Simulation summary

In the lab, TaS2 (P63/mmc) shows a work function of 5.6 eV. According to LDA+SOC, a 2D form of tantalum disulfide (R-3m, rhombohedral) (3 layers) has an electron work function of 5.38 eV.
At the DFT-r2SCAN level, a neutral Si vacancy defect in Co3NiSi8 (Pm-3m, cubic) (24-atom cell) shows an electronic DOS in a window of about ±0.4 eV centered on the Fermi energy of 0.347 states/eV per atom.
According to DFT-PBE, a neutral Nb vacancy defect in NbAlN2 (P-3m1, trigonal) (under +2.4% of biaxial strain in the (0001) plane (on the ordered crystal's own axes), 36-atom cell) has an average outward displacement of the defect's nearest neighbors of 0.030 Å and a greatest distance moved by any host atom of 0.616 Å.
At the DFT-HSE06 level, SnSiC2 (P3m1, trigonal) shows a computed width of the largest electronic gap close to EF of 1.863 eV and a computed occupied-unoccupied gap of 1.863 eV.